First-principles data

We ran r²SCAN on PdNi7Ge4Si4 in No. 6 (+1.5% biaxial strain in the (001) plane) and found that its volume is 13.2 Å³/atom.

When Mg2SiO4 (Fd-3m) is measured, the volume is 9.36 Å³/atom (diffraction). When magnesium orthosilicate (Mg2SiO4) in No. 227 is calculated with PW91, the volume is 9.6 Å³/atom.

When Li4Ru3NiO8 in No. 166 is calculated with PBEsol, the volume is 9.0 Å³/atom.

When Ca3PbSe4 in No. 47 is calculated with PBEsol, the volume is 26.3 Å³/atom.

When In5P3As2 in No. 160 is calculated with GFN1-xTB (tight binding), the volume is 27.1 Å³/atom.

We ran PBE on GePbCSn in No. 156 and found that its volume is 23.1 Å³/atom.

When unstrained ZrO2 (P21/c) is measured, the volume is 11.72 Å³/atom (diffraction). We ran MACE-MPA-0 (machine-learned potential) on anatase-type zirconium dioxide (-2.25% uniaxial strain along [001]) and found that its volume is 14.9 Å³/atom.

We ran PET-OMat-S (machine-learned potential) on Ga4P3As in No. 8 and found that its volume is 21.6 Å³/atom.

We ran r²SCAN on ThP2 in P4/nmm and found that its volume is 22.1 Å³/atom.

When HfNbMo2 in No. 10 is calculated with SevenNet-l3i5 (machine-learned potential), the volume is 17.7 Å³/atom.

We ran PBEsol on Zn4SSe3 in No. 1 (Cm order with 42% unlike pairs) (remark: doubtful: it relaxed to a cell whose proportions differ from the given one's by over 8%) and found that its volume is 21.5 Å³/atom.

When BaPbTi2O6 in No. 25 (-0.8% biaxial strain in the (010) plane) is calculated with PBE (remark: doubtful: it relaxed to a cell whose proportions differ from the given one's by over 8%), the volume is 13.8 Å³/atom.

When HfZr3Si4S4 in No. 107 is calculated with PBEsol, the volume is 16.5 Å³/atom.

We ran PBE on BST50 (BaSrTi2O6) in No. 6 and found that its volume is 12.9 Å³/atom.

As measured, unstrained PtSe2 (P-3m1) has a volume of 20.18 Å³/atom (diffraction). We ran PBE+D3(BJ) on CdI2-type platinum diselenide (+0.5% biaxial strain in the (0001) plane) and found that its volume is 19.8 Å³/atom.

When Ga3AlSb4 in No. 38 is calculated with PBE, the volume is 30.3 Å³/atom.

We ran PBEsol on InAlS3 in No. 161 and found that its volume is 19.2 Å³/atom.

We ran r²SCAN on Na2H3CO4F in No. 11 (-2% biaxial strain in the (010) plane) and found that its volume is 9.3 Å³/atom.

In experiments on LaAlO3 (Pm-3m), the volume is 11.08 Å³/atom (diffraction). We ran BLYP+D4 on cubic LAO in No. 221 and found that its volume is 11.0 Å³/atom.

When Cu2NiAl in No. 225 is calculated with r²SCAN, the volume is 11.7 Å³/atom.

We ran PBE+D3(BJ) on SiPBr in No. 46 (+3% uniaxial strain along [001]) and found that its volume is 26.5 Å³/atom.

We ran PBEsol on RbInH4 in I-4m2 and found that its volume is 18.2 Å³/atom.

When Ti (P63/mmc) is measured, the volume is 17.66 Å³/atom (diffraction). When titanium (Ti) in No. 225 is calculated with MEAM (force field), the volume is 17.6 Å³/atom.

When lithium iridate (Li2IrO3) in No. 12 is calculated with SevenNet-0 (machine-learned potential), the volume is 13.2 Å³/atom.